LDA predicts that defect chalcopyrite cadmium gallium selenide ((001)-plane biaxial strain: +4.5%, cell clamped out of plane) has a mean electron effective mass of 0.12 electron masses. As measured, unstrained CdGa2Se4 (I-4) has an electron mass of 0.14 m_e (single crystal, 13 K, analysis of measured exciton spectra).
PBEsol predicts that TiPd2Cd in P4/mmm (remark: without LO-TO splitting) has a highest zone-center phonon frequency of 227 cm⁻¹.
PBEsol predicts that CaCdO$_{4}$Zn$_{2}$ in No. 38 ((010) plane strained biaxially by -1.5%) has a volume of 14.5 Å³ per atom.
HSE06@PBE gives AgNbS3 in R3c (+3.6% uniaxial strain along [1-100]) a calculated band gap of 0.97 eV.
PBE predicts that V3Pd5Pb2 in R-3m has a lattice constant a of 4.561 Å and a lattice constant c of 57.12 Å.
WC gives CoCu$_{2}$Ni$_{2}$ in No. 166 (remark: doubtful: it includes the strain energy of another functional's geometry) a formation energy of 0.01 eV per atom.
SevenNet-0 (machine-learned potential) predicts that O$_{6}$Pb$_{2}$SnTi in No. 87 has a lowest optical phonon at the zone centre (negative if imaginary) of -67.26 cm⁻¹.
r2SCAN gives AuCoNbY in No. 38 (under 6 GPa pressure) a volume of 17.9 Å³ per atom.
PBEsol predicts that In$_{2}$MgS$_{2}$Se$_{2}$ in No. 5 has a mean distance from the In site to its 4 nearest neighbours of 2.536 Å.
PBEsol predicts that Co$_{3}$Cu in No. 187 has a volume of 10.6 Å³ per atom.
r2SCAN predicts that a sheet of MoSSe (in-plane ε$_{xx}$ = ε$_{yy}$ = +1%) (remark: without LO-TO splitting) has a highest zone-center phonon frequency of 423 cm⁻¹.
PBEsol predicts that a sheet of Br$_{8}$FeZn$_{3}$ has a work function of 5.21 eV.
MACE-MPA-0 (machine-learned potential) predicts that Mg$_{4}$MnO$_{5}$ in No. 139 has a shear modulus (Hill average) of 91.65 GPa, a Young's modulus (Hill average) of 225.0 GPa, an elastic constant C11 of 287.7 GPa, an elastic constant C12 of 47.57 GPa, an elastic constant C13 of 92.00 GPa and an elastic constant C33 of 203.4 GPa.
PET-OMAD-S (machine-learned potential) gives Al$_{3}$GaN$_{4}$ in No. 215 ((001) plane strained biaxially by +2%) a volume of 10.9 Å³ per atom.
r2SCAN predicts that C15 CaPt$_{2}$ has a Poisson's ratio (Hill average) of 0.310, a longitudinal speed of sound in a polycrystal of 4.296 km/s, a transverse speed of sound in a polycrystal of 2.254 km/s and an elastic Debye temperature of 282.6 K.
LDA gives indium niobate (InNbO$_{4}$) in No. 65 ((001) plane strained biaxially by +2%) a mean electron effective mass of 0.56 electron masses.
PBE predicts that Ba2SrTi2SnO9 in Cmmm (remark: doubtful) has a lattice constant b of 17.15 Å and a mean distance from the Sn site to its 6 nearest neighbours of 2.062 Å.
PBE predicts that CrMnO$_{8}$V$_{2}$ in No. 12 ((001) plane strained biaxially by +1%) (remark: doubtful: so small a gap may close between the k-points) has a calculated band gap of 0.09 eV.
PBE gives ScCu4In3O8 in C2/m (-1.6% biaxial strain in the (001) plane) a mean electron effective mass of 0.54 electron masses.
MACE-MPA-0 (machine-learned potential) predicts that Al6O in R-3m has a volume of 21.7 Å³ per atom.
optB86b-vdW+U gives Fe2OSe in Cmmm (+2% biaxial strain in the (001) plane) a net magnetic moment of 0.00 μB per atom.
GFN1-xTB (tight binding) predicts that wurtzite GeSi (uniaxial strain ε = -2.4% along [11-20]) has a lowest optical phonon at the zone centre (negative if imaginary) of 61.21 cm⁻¹.
optB88-vdW predicts that Mo$_{2}$Nb$_{2}$SSe$_{7}$ in No. 156 ((0001) plane strained biaxially by -1%) has a density of states within about 0.4 eV of the Fermi level of 0.392 states/eV per atom.
PBEsol predicts that AlCGaO in No. 160 (under 5 GPa pressure) has a lattice constant a of 3.221 Å, a lattice constant c of 15.34 Å, a density of 4.506 g/cm³, a mean distance to the nearest neighbour of 1.914 Å, a shortest distance from C to its first shell of neighbours of 1.903 Å and a longest distance from C to its first shell of neighbours of 1.903 Å.